DFT results

double perovskite LiLa2RuO6, -2% [100] uniaxial strain by PBEsol+DMFT → computed energy gap 1.1 eV
AlInGa2PSb3 [P1], P1 order with 83% unlike pairs by PET-MAD-S 1.6 (machine-learned potential) → formation enthalpy -0.2 eV/atom
Ba2SrWO6 (barium strontium tungsten oxide) [C2/m], +0.75% isotropic strain within the (010) plane by HSE06 → computed energy gap 4.3 eV
MnAl intermetallic [Pm-3m], -1.5% [111] uniaxial strain by LDA → average DOS within approximately ±0.2 eV of the Fermi level 1.109 states/eV per atom, mean carrier speed at the Fermi energy 2.688 10⁵ m/s, spin polarization near the Fermi level -81.95 %, highest spin magnetic moment among all atomic sites 1.713 Bohr magnetons, energy difference ΔE with respect to the unstrained lattice 2.540 meV/atom, uniaxial normal stress (compression negative) -4.723 GPa [measured: unstrained MnAl (τ, P4/mmm): ordered moment 1.94 μB (for Mn)]
C16H11IO [P1], under 1 GPa by r2SCAN+D3(BJ) → distance from C to its farthest first-shell neighbor 1.498 angstrom, relative change in volume ΔV/V_0 -8.465 %
ScGe2 (scandium germanide) [Cmcm], +3.38% [100]/[001] shear strain by PET-MAD-S 1.6 (machine-learned potential) → energy difference ΔE with respect to the unstrained lattice 4.840 meV/atom, σ_shear 2.500 GPa
Cs2LiTiCl6 (cesium lithium titanium chloride) [P-3m1] by HSE06 → highest spin magnetic moment among all atomic sites 0.868 Bohr magnetons
Ti3Co2Au3 intermetallic [P-62m], under 8 GPa by PET-OMAD-S (machine-learned potential) → average volume per atom 14 Å3/atom
Mn3Pt4Cu intermetallic [P4/mmm] by HSE03 (remark: not the ground state; doubtful: it relaxed to a cell whose proportions differ from the given one's by over 8%) → computed energy gap 0.0 eV
Sn2PSe2 [R-3m], -1.6% [11-20] uniaxial strain by r2SCAN+D3(BJ) → average lateral strain 0.448 %
hexagonal BaTiSe3, +2% [0001] uniaxial strain by vdW-DF-cx → computed energy gap 0.0 eV [measured: unstrained BaTiSe3 (P63/mmc): band gap 0.2 eV (polarised FTIR transmission)]
AgCu2BiSe4 (silver copper bismuth selenide) [I-42m] by HSE06 → average volume per atom 25 Å3/atom
MoWCoNi2Si4 [C2] by HSE06 → computed energy gap 0.0 eV
Ru2Co3Ni intermetallic [Pm], under 3 GPa by PBEsol → magnetic moment 0.7 μB per atom
NbTi2Si3C6 [P3m1] by HSE06 → computed energy gap 0.0 eV
V2CrRh5 intermetallic [Amm2], Amm2-ordered, unlike-pair fraction 100% by PET-OMat-S (machine-learned potential) (remark: not the ground state) → average volume per atom 14 Å3/atom